DFT results

## wurtzite indium monoarsenide
HSE06 results
lattice constant a: 4.312 Å
lattice constant c: 7.077 Å
experimental value: a = 4.274 Å (wurtzite)

## SrCu7O12 (space group Im-3), N substituting for O, 1 in 24
r²SCAN results
lattice constant a: 7.259 Å
mean distance from the doped site to its 3 nearest neighbours: 1.918 Å
change in volume per atom: 0.230 %

## Pt2TaSi3, (010)-oriented slab, about 9 Å thick (on the ordered crystal's own axes)
PBEsol results
lattice constant a: 3.560 Å
lattice constant b: 5.476 Å
mean distance to the nearest neighbour: 2.435 Å
height between the outermost atoms: 7.760 Å

## lithium aluminum ditelluride (space group I-42d, #122), Co on the Al site (Co_{Al}), 1 in 10
r²SCAN results
lattice constant a: 6.371 Å
lattice constant c: 11.85 Å
mean distance from the doped site to its 4 nearest neighbours: 2.552 Å
change in volume per atom: -0.386 %

## tetragonal YNbO4 (space group I41/a), Te substituting for Nb, 10% Te
HSE06 results
lattice constant a: 5.195 Å
lattice constant c: 11.00 Å
mean distance from the doped site to its 4 nearest neighbours: 1.938 Å
change in volume per atom: 0.486 %

## NiBa3O4 (space group R-3c, #167)
r²SCAN results
lattice constant a: 7.825 Å
lattice constant c: 16.68 Å

## Sn3AlZn4Ba2 (space group C222, #21), Ni on the Zn site (Ni_{Zn}) (site 2 of 3), 1 in 12
r²SCAN results
lattice constant a: 6.556 Å
lattice constant b: 6.559 Å
lattice constant c: 11.34 Å
mean distance from the doped site to its 4 nearest neighbours: 2.610 Å
change in volume per atom: -1.117 %

## Al3Ru4Mo (space group P4/mmm, #123)
r²SCAN results
lattice constant a: 4.253 Å
lattice constant c: 6.033 Å

## Bi2Se3O10 (space group C2/c), Ge substituting for Se (4-fold site), 1 in 6
PBEsol results
lattice constant a: 16.06 Å
lattice constant b: 7.269 Å
lattice constant c: 8.154 Å
mean distance from the doped site to its 4 nearest neighbours: 1.768 Å
change in volume per atom: -0.848 %

## Hg2Cd2SeTe3 (space group Cm, #8)
r²SCAN results
lattice constant a: 7.918 Å
lattice constant b: 4.586 Å
lattice constant c: 14.96 Å
density: 6.652 g/cm³
mean distance to the nearest neighbour: 2.775 Å
mean distance from Te to its 4 nearest neighbours: 2.829 Å

## Sr5O4 (space group I4/m, #87), Ba on the Sr site (Ba_{Sr}) (5-fold site), 1 in 20
r²SCAN results
lattice constant a: 8.363 Å
lattice constant c: 5.252 Å
mean distance from the doped site to its 5 nearest neighbours: 2.702 Å
change in volume per atom: 1.221 %

## Nb6WCN6 (space group P3m1)
r²SCAN results
lattice constant a: 2.947 Å
lattice constant c: 20.12 Å

## orthorhombic ruthenium diboride, Li on the Ru site (Li_{Ru}), 1 in 8
r²SCAN results
lattice constant a: 2.835 Å
lattice constant b: 4.614 Å
lattice constant c: 4.054 Å
mean distance from the doped site to its 8 nearest neighbours: 2.205 Å
change in volume per atom: -1.409 %

## Y2RuAgC (space group P4/mmm), Pt substituting for Ag, 1 in 6
r²SCAN results
lattice constant a: 4.982 Å
lattice constant c: 3.863 Å
mean distance from the doped site to its 22 nearest neighbours: 3.579 Å
change in volume per atom: -0.530 %

## trirutile-type Bi2MgO6, N on the O site (N_{O}) (site 1 of 2), 1 in 24
r²SCAN results
lattice constant a: 4.863 Å
lattice constant c: 9.759 Å
mean distance from the doped site to its 3 nearest neighbours: 2.173 Å
change in volume per atom: 0.798 %

## Cu3NiPt2 (space group C2/m, #12), Fe on the Pt site (Fe_{Pt}), 1 in 12
r²SCAN results
lattice constant a: 8.595 Å
lattice constant b: 2.667 Å
lattice constant c: 7.255 Å
mean distance from the doped site to its 12 nearest neighbours: 2.605 Å
change in volume per atom: -0.485 %

## Ta4GeSi (space group P4/mcc, #124)
r²SCAN results
lattice constant a: 6.190 Å
lattice constant c: 5.128 Å
density: 13.94 g/cm³
mean distance to the nearest neighbour: 2.592 Å
shortest distance between two atoms: 2.564 Å

## Ga2In3As4Sb (space group R3m, #160), Hg on the Ga site (Hg_{Ga}) (site 2 of 2), 1 in 8
r²SCAN results
lattice constant a: 4.256 Å
lattice constant c: 52.88 Å
mean distance from the doped site to its 4 nearest neighbours: 2.644 Å
change in volume per atom: 0.626 %

## YLa2MgN (space group P4/mmm, #123)
r²SCAN results
lattice constant a: 5.242 Å
lattice constant c: 4.788 Å

## Pd2AgSn (space group Fm-3m), Ni substituting for Pd, 12.5% Ni
r²SCAN results
lattice constant a: 6.408 Å
mean distance from the doped site to its 8 nearest neighbours: 2.726 Å
change in volume per atom: -1.568 %

## ScYAs (space group P4/nmm, #129)
r²SCAN results
lattice constant a: 4.121 Å
lattice constant c: 7.846 Å
density: 5.204 g/cm³
mean distance to the nearest neighbour: 2.943 Å
shortest distance between two atoms: 2.914 Å

## Sn4Ti7 (space group C2/m, #12), Cd on the Sn site (Cd_{Sn}) (10-fold site), 1 in 12
r²SCAN results
lattice constant a: 9.877 Å
lattice constant b: 5.706 Å
lattice constant c: 8.082 Å
mean distance from the doped site to its 10 nearest neighbours: 2.849 Å
change in volume per atom: -0.126 %

## chalcopyrite zinc tin diarsenide (space group I-42d, #122)
r²SCAN results
lattice constant a: 5.871 Å
lattice constant c: 11.74 Å
experimental value: a = 5.851, c = 11.703 Å (experimental value quoted from earlier work)

## Pd4TiHf2As4 (space group P1, #1)
r²SCAN results
lattice constant a: 3.859 Å
lattice constant b: 6.495 Å
lattice constant c: 7.664 Å